compound; symmetry; system; experiment; method; remark; result
TaRhCoZn; F-43m; -; -; HSE06; -; "near-Fermi-level density of states (DOS, window half-width ≈ 0.2 eV) 0.298 states/eV per atom; spin polarisation near the Fermi level 99.16 %; largest single-site spin moment (m_max) 1.542 Bohr magnetons"
tetragonal LaVO4; I41/amd; Pd substituting for V, 1 in 6; -; optB88-vdW; doubtful: it includes the strain energy of another functional's geometry; ΔE_sub 10.68 eV
NaCuF3; Pnma; (001) surface, 10.7 Å thin film; -; PBEsol+U; doubtful: it includes the strain energy of another functional's geometry; γ_surf 0.42 J/m2
La3PbC; R-3m; In replacing Pb (InPb), 1 of 7 replaced; -; r²SCAN; -; near-Fermi-level density of states (DOS, window half-width ≈ 0.4 eV) 0.497 states/eV per atom
Ti2N2O; Cmc21; (010) surface, 6.0 Å thin film; -; GGA-PBEsol; -; γ_surf 1.42 J/m2
EuCd2Sb2; P-3m1; (0001) surface, 14.9 Å thin film; -; r²SCAN; -; γ_surf 0.40 J/m2
CaMg5P4; P-3m1; neutral P vacancy (VP) (next to 3 Ca and 4 Mg), 40 atoms per supercell; -; r²SCAN; -; "average outward relaxation of the first-neighbor shell around the defect -0.009 Å; displacement d_max of the most displaced host atom 0.151 Å"
PdSn6Bi2; P31m; -; -; GGA-PBEsol; -; near-Fermi-level density of states (DOS, window half-width ≈ 0.4 eV) 0.450 states/eV per atom
chalcopyrite CdSnP2; -; Rh replacing Cd (RhCd), 1 of 8 replaced; -; r²SCAN; -; "lattice constant a 5.914 Å; length of lattice vector c 11.45 Å; mean dopant–neighbour distance over the 4 closest atoms 2.283 Å; atomic volume change ΔΩ/Ω0 -1.911 %"
B1 ZnO; -; neutral O vacancy (VO), 32 atoms per supercell; undoped ZnO (P63mc): band gap = 3.2 eV (300 K); r²SCAN; -; "calculated maximum gap around the Fermi energy 1.702 eV; calculated energy separation between the highest filled and lowest empty states 1.702 eV"
cubic TiC; -; Cr replacing Ti (CrTi), with 3.7% chromium; -; LDA; -; near-Fermi-level density of states (DOS, window half-width ≈ 0.4 eV) 0.225 states/eV per atom
half-Heusler MnAuSb; -; -; volume = 21.58 Å³/atom (diffraction); BEEF-vdW; -; volume 23.1 Å^3/atom
KO; Cmce; -; volume = 19.10 Å³/atom (diffraction); MACE-MPA-0+D3(BJ) (machine-learned potential); -; volume 19.2 Å^3/atom
β-Li3PO4; -; Br replacing O (BrO) (site 3 of 3), 1 of 16 replaced; -; AM05; -; "total magnetic moment per cell 1 Bohr magnetons; largest single-site spin moment (m_max) 0.449 Bohr magnetons"
HfZr3Pt4Pd8; I4/mmm; -; -; PET-OMAD-S (machine-learned potential); -; "VRH shear modulus G 93.50 GPa; isotropic Young's modulus in the Voigt–Reuss–Hill (VRH) scheme 241.5 GPa; highest Gamma-point phonon wavenumber of the calculated cell 193.5 cm-1; HfPtPd2–ZrPtPd2 mixing energy (P4/mmm endmembers as reference) -0.383 meV/atom; Poisson's ratio νH in the Hill approximation 0.291; polycrystalline P-wave velocity 4.798 km/s"
GeBi2Te4; R-3m; P replacing Bi (PBi), 1 of 8 replaced; undoped GeBi2Te4 (R-3m): band gap = 0.18 eV; HSE06; -; "calculated maximum gap around the Fermi energy 0.864 eV; calculated energy separation between the highest filled and lowest empty states 0.864 eV"
CaIrSn; P-62m; (10-10) surface, 12.4 Å film; -; r²SCAN; -; γ_surf 1.15 J/m2
In3Ga2P5; C2; (100) surface, 9.0 Å film; -; PET-OMat-S+D3(BJ) (machine-learned potential); -; γ_surf 1.17 J/m2
CsAsF4; C2; (100) surface, 11.4 Å thin film; -; r2SCAN-L; -; calculated band gap 4.90 eV
YSc2Hf3N6; C2/m; -; -; r²SCAN; -; formation energy -2.12 eV atom⁻¹
MnSnSb2O8; Cmmm; -; -; r²SCAN; not the ground state; magnetic moment 0.41 μ_B/atom
ilmenite NiTiO3; R-3; Mo replacing Ti (MoTi), with 12.5% molybdenum; -; LDA; "not the ground state; doubtful"; "total magnetic moment per cell 14 Bohr magnetons; largest single-site spin moment (m_max) 1.473 Bohr magnetons"
SrNiGeN; P4/nmm; (100) surface, 5.6 Å film; -; PBEsol+DMFT; -; "largest lasting magnetic moment of any d shell in the paramagnetic regime 0.015 Bohr magnetons; largest instantaneous d-electron local moment 0.631 Bohr magnetons; quasiparticle mass enhancement 1/Z 1.006"
Mg3NiIn3Ge2; P-62m; (10-10) surface, 12.5 Å film; -; HSE06; -; calculated band gap 0.00 eV